Computed values

crystal & symmetry & case & measured & method & cell volume per atom [Å³/atom] \\
\hline
tetragonal N2 S1 Zr2 & I4/mmm & - & N2 S1 Zr2 (P-3m1): volume = 14.43 Å³/atom (diffraction) & SG4 & 20.2 \\
hexagonal C1 Rb1 & P-62m & - & - & DFT (PBEsol) & 26.5 \\
hexagonal C1 Hf1 Nb1 Sb1 & P63mc & - & - & r2SCAN meta-GGA & 16.6 \\
diamond (carbon) & - & +1.2% [111] uniaxial strain & unstrained C (Fd-3m): volume = 5.67 Å³/atom (diffraction) & r²SCAN+D4 & 5.7 \\